NaTaTe2 (P63/mmc) was studied in r²SCAN+rVV10, where its crystal density equals 7.68 g cm⁻³ and its atomization energy per atom equals 4.25 eV per atom.
SrZnPF (P4/nmm, #129) was studied in Boltzmann equation in PBEsol, where its PBEsol-BTE ⟨κ_lat⟩ at 300 K equals 5.78 W/(m·K).
InS (I4/mmm) was studied in r²SCAN, where its net magnetic moment μ equals 0.00 Bohr magnetons per atom.
Within r²SCAN+rVV10, KAlSe2 (C2/c, #15) (spin-unpolarized) is found to have a calculated Eg of 3.32 eV.
K2Si2O5 (Aea2, #41) was studied in r²SCAN, where its cell volume per atom equals 16.0 Å3/atom. Experiment gives K2Si2O5 (Cc) a volume of 15.15 Å³/atom (150 K, diffraction).
Within r²SCAN, Cs2Mg(CO3)2 (R-3m) is found to have a net magnetic moment μ of 0.00 Bohr magnetons per atom.
Within HSE06, Tl3IBr2 (Cmcm, #63) is found to have a calculated Eg of 2.31 eV.
Within HSE06, on the structure from r²SCAN, of the electrons alone, at long wavelengths, Ca3B2N4 (R-3m, #166) is found to have a HSE06 refractive index of 1.944 and a birefringence at the HSE06 level of 0.051.
Within r²SCAN, beta-NaFeO2-type MgSiN2 is found to have a mh* along the heaviest direction of 3.16 mₑ, a VB1–VB2 splitting at the VBM of 0.00 eV, a minimum interband spacing to the next-higher band over near-edge electron states of 1.09 eV, a smallest separation ΔE_min to the next band for near-edge hole states of 0.00 eV, an energy separation between the CBM and the opposite-spin conduction band edge of 0.00 eV and an abs(Ev↑ − Ev↓) of 0.00 eV.
Within r²SCAN, Li12Cd3Al3Sn2 (R3m, #160) is found to have a cell volume per atom of 17.3 Å3/atom.
Within r²SCAN+rVV10, LiNbO2F2 (I-4m2, #119) is found to have a cell volume per atom of 11.9 Å3/atom.
Within r²SCAN, Li2SeO4 (R-3, #148) is found to have a crystal density of 2.99 g cm⁻³, an energy relative to the most stable decomposition products of -110 meV/atom and an atomization energy per atom of 4.00 eV per atom.
Within r²SCAN+rVV10, L12 PdPt3 is found to have a calculated Eg of 0.00 eV.
CaSnSiS4 (Pnma, #62) was studied in r²SCAN+rVV10, where its calculated Eg^dir equals 2.83 eV.
Within r²SCAN, Zr3AsSe3 (Cm, #8) is found to have an RMS Fermi velocity vF,rms of 3.91 10⁵ m/s and a plasma energy ratio max(ħω_p)/min(ħω_p) of 1.39.
Within r²SCAN, NaTiON (Pmmn, #59) (spin-unpolarized) is found to have a formation enthalpy of -2.08 eV per atom.
Within LDA, Ti2Mo2Hg (I4/mmm) is found to have a net magnetic moment μ of 0.00 Bohr magnetons per atom.
Within r²SCAN+rVV10, for the best-conducting or the mean polarisation, KMgHg2P (P4/nmm) is found to have an energy of the first plasmon for the polarisation of highest conductivity or averaged over polarisations of 10.51 eV.
Within r²SCAN, Ba3Al2Ge2 (Immm, #71) is found to have a r2SCAN plasma frequency of 2.07 eV, a line resistivity at 8 nm linewidth and 300 K (square cross-section, r2SCAN) of 62.7 μΩ-cm, a phonon-limited resistivity at 77 K from the Ziman formula (r2SCAN) of 18.33 μΩ-cm, a r2SCAN relative temperature coefficient of the electron-phonon resistivity, d(ln ρ)/dT, at 300 K of 0.35 % per K, a r2SCAN Drude scattering time τ at 300 K of 11.3 fs and a ratio of the largest to the smallest principal resistivity of 21.43.
Within GGA-PBEsol, L12 TaRh3 is found to have a ρel-ph (T = 300 K, lowest-resistivity direction) of 8.09 μΩ-cm, a ratio of the largest to the smallest principal resistivity of 1.00, a resistivity due to phonon scattering at 77 K, calculated with Ziman's formula of 1.00 μΩ-cm, a temperature coefficient of the phonon-limited resistivity at 300 K of 0.37 % per K, a τ_Drude(300 K) of 19.2 fs and a ħω_p (PBEsol) of 5.61 eV.
Within r²SCAN+rVV10, ZnB2O4 (Ibam, #72) is found to have a net magnetic moment μ of 0.00 Bohr magnetons per atom.
Hg2SiO4 (Fddd, #70) was studied in r²SCAN+rVV10, where its cell volume per atom equals 13.8 Å3/atom.
CsPt2Bi2 (P63/mmc) was studied in r²SCAN, where its crystal density equals 10.44 g cm⁻³, its energy relative to the most stable decomposition products equals 80 meV/atom, its atomization energy per atom equals 3.64 eV per atom and its DOS at EF equals 0.44 per eV per atom.
Within a calculation of effective masses (r²SCAN on HSE06's structure, without spin-orbit coupling), KBaSb (P-62m, #189) is found to have a hole effective mass in the lightest direction of 0.195 mₑ, a mh* along the heaviest direction of 2.538 mₑ, a VB1–VB2 splitting at the VBM of 0.30 eV and a highest conduction- or valence-band effective mass m* in any direction of 2.54 mₑ.
Within r²SCAN, from the optical spectrum, TaWAs4 (Cm, #8) is found to have a free-carrier plasma energy of 3.08 eV.
Within HSE06, MoSe2 (P-6m2, #187) is found to have a calculated Eg^dir of 1.78 eV. As measured, MoSe2 (2H, P63/mmc) has a smallest direct gap of 1.69 eV (single crystal, 77 K, A exciton series limit, E perpendicular to c, exciton absorption series).
rock salt TlBr was studied in r²SCAN+rVV10 (remark: without LO-TO splitting), where its highest Γ-point phonon frequency equals 64 cm⁻¹. Measurements on TlBr (Pm-3m) find a zone-centre TO phonon of 43 cm⁻¹ (infrared reflectivity oscillator fit).
Within HSE06, TlIn(BO3)2 (R-3, #148) is found to have a calculated Eg of 3.20 eV.
Within r²SCAN+rVV10, In2Se2S (Cc, #9) is found to have a calculated Kane energy at the minimum direct band gap of 2.04 eV and a calculated offset of the absorption edge above Eg of 0.10 eV.
Within r²SCAN with spin-orbit coupling, PbGa2O4 (Ama2) is found to have a Rashba coupling strength αR at the bottom of the conduction band in r2SCAN of 1.09 eV Å, a single-axis share of the spin texture at the conduction band minimum in r²SCAN of 100 %, a r2SCAN overall share of conduction-band-edge spins along a single axis of 100 % and a r2SCAN VBM valley splitting of 0.000 meV.
Within GGA-PBEsol, Lu2InC (P6_3/mmc, #194) (wavelength: 633, thickness: 10) is found to have a minimum principal-axis plasma energy ħω_p,min of 0.84 eV, a reflectivity at 633 nm of 53 %, a plasmonic quality factor −ε1/ε2 at 633 nm of 0.06, a CIELAB L* of 75, an a* (+ red, − green) of -1 and a b* of 14.
Cu2WTe4 (I-42m, #121) was studied in an independent-particle absorption spectrum (r²SCAN+rVV10, shifted to HSE06's gap), where its photovoltaic efficiency limit for an absorber thickness of 100 nm equals 18.8 %, its birefringence at 589 nm equals 0.249, its n(589 nm) equals 4.98 and its calculated offset of the absorption edge above Eg equals 0.23 eV.